Within GGA-PBEsol, monoclinic Br1 Cl1 I2 In4 (space group Cm, No. 8) (at a pressure of 1 GPa) is found to have a maximum first-shell In–neighbour separation r_max of 3.672 Å and a (V − V_0)/V_0 of -4.176 %.
Within r2SCAN meta-GGA, EuCdZnP2 (space group P3m1) (remark: doubtful: it includes the strain energy of another functional's geometry) is found to have a ΔE_f of -0.76 eV/atom.
Within PBE0@PBE, tetragonal B1 Ba2 Cl17 Zr6 (space group I4/m, No. 87) (at a pressure of 1 GPa) is found to have a calculated lowest direct band-gap energy E_dir of 2.442 eV.
Within GGA-PBEsol, HfTi3Si4 (space group Pm) (+2% biaxial strain in the (001) plane, other dimensions held) is found to have a calculated electronic band gap of 0.00 eV.
Within PET-MAD-S 1.6 (machine-learned potential), A15 Ti₃Au ((001) plane strained biaxially by -2%) is found to have a volume of 16.2 Å^3/atom. In experiments on unstrained Ti3Au (Pm-3n), the volume is 16.54 Å³/atom (diffraction).
orthorhombic Co1 Fe1 Ni1 Pt1 (space group Pmmm, No. 47) was studied in revPBE (remark: doubtful: it includes the strain energy of another functional's geometry), where its ΔE_f equals -0.12 eV/atom.
Within SCAN, Cr2MnAs3 (space group P-3m1) is found to have a density of electronic states g(E) within roughly 0.4 eV on either side of the Fermi level of 0.448 states/eV per atom, a spin polarisation of the electronic states near the Fermi level of 26.03 % and a maximum atom-resolved spin moment of 3.337 Bohr magnetons.
Within HSE06@PBE, rhombohedral B1 Be2 F2 O3 Rb1 (space group R32, No. 155) (at a pressure of 5 GPa) is found to have a calculated electronic band gap of 8.86 eV. When B1 Be2 F2 O3 Rb1 (R32) at ambient pressure is measured, the optical gap is 8.18 eV (UV absorption edge).
tetragonal Al2 W1 (space group I4/mmm, No. 139) was studied in GGA-PBEsol, where its density of electronic states g(E) within roughly 0.2 eV on either side of the Fermi level equals 0.800 states/eV per atom and its average band velocity magnitude at E_F equals 3.766 10⁵ m/s.
Within PW91, trigonal Co2 Mn1 (space group P3̄m1, No. 164) is found to have a lowest Γ-point phonon frequency excluding acoustic modes (imaginary reported as negative) of 133.8 1/cm.
Within GGA-PBE, cubic Cl6 Cs1 K1 Te1 (space group F4̄3m, No. 216) (+2% uniaxial deformation along [110], cell otherwise fixed) (remark: doubtful) is found to have a harmonic mean of the directional hole effective masses of 2.520 m_0.
orthorhombic O9 Pb3 Sn1 Zr2 (space group Cmmm, No. 65) (at a pressure of 12 GPa) was studied in r2SCAN meta-GGA, where its volume equals 13.3 Å^3/atom.
tetragonal perovskite SrHfO₃ was studied in r2SCAN meta-GGA, where its calculated electronic band gap equals 4.40 eV. Experiment gives SrHfO3 (cubic perovskite, Pm-3m) a band gap of 6.1 eV.
CaFe2PAs (space group I4mm) was studied in PW91 (remark: doubtful: it includes the strain energy of another functional's geometry), where its ΔE_f equals -0.68 eV/atom.
Within rSCAN, purple plague (AuAl₂) (at a pressure of 6 GPa) is found to have a density of electronic states g(E) within roughly 0.2 eV on either side of the Fermi level of 0.282 states/eV per atom and an average band velocity magnitude at E_F of 11.40 10⁵ m/s.
Within SevenNet-l3i5 (machine-learned potential), tetragonal Cd1 Cu2 Se4 Zr1 (space group I4̄2m, No. 121) is found to have a C44 of 15.81 GPa, a Poisson's ratio (Hill) of 0.403, a longitudinal sound velocity v_l (polycrystalline) of 3.593 km/s, a S-wave velocity of the polycrystalline material of 1.447 km/s and a Θ_D (elastic) of 166.0 K.